1. LuO$_6$Sc$_3$ in R3: HSE06 hybrid DFT cell volume per atom 12.1 A^3/atom
2. Mn6Pt9Zn2Ga2 in P4mm: r2SCAN meta-GGA cell volume per atom 15.0 A^3/atom
3. AuInLa in P$\bar{6}$2m: DFT (PBE) cell volume per atom 25.9 A^3/atom; vs lab value: volume 24.79 Å³/atom (diffraction)
4. AgHgO$_4$V in Pc: r2SCAN meta-GGA cell volume per atom 17.5 A^3/atom; vs lab value: AgHgO4V (C2): volume 14.04 Å³/atom (293 K, diffraction)
5. Sr2CrWO6 in I4/m: r2SCAN+U+rVV10 cell volume per atom 12.6 A^3/atom
6. As$_3$CaNi$_5$ in Cmcm: r2SCAN meta-GGA cell volume per atom 14.5 A^3/atom
7. AsCdO$_6$Sb in P312: r2SCAN+rVV10 cell volume per atom 11.8 A^3/atom
8. Hf4Os3Ir2Sb4 in P-43m: DFT (PBE) cell volume per atom 20.1 A^3/atom
9. Li$_4$Rb$_2$Te$_3$ in I4/mmm: r2SCAN meta-GGA cell volume per atom 29.3 A^3/atom
10. Ca2Mn5Ge3 in I4/mmm: r2SCAN meta-GGA cell volume per atom 18.1 A^3/atom
11. Cu2 O6 Tc1 Zn1 in P-1: r2SCAN meta-GGA cell volume per atom 11.4 A^3/atom
12. KNaS in P$\bar{4}$3m: HSEsol cell volume per atom 27.5 A^3/atom
13. TiP-type hafnium phosphide in P6$_3$/mmc: r2SCAN meta-GGA cell volume per atom 18.0 A^3/atom
14. PbS$_2$W in P6$_3$/mmc: r2SCAN meta-GGA cell volume per atom 23.4 A^3/atom
15. wurtzite-derived beryllium silicon nitride: r2SCAN meta-GGA cell volume per atom 8.3 A^3/atom; vs lab value: volume 8.36 Å³/atom (diffraction)
16. tetragonal copper chromite in I4$_1$/amd: r2SCAN+U cell volume per atom 10.2 A^3/atom; vs lab value: volume 10.13 Å³/atom (295 K, diffraction)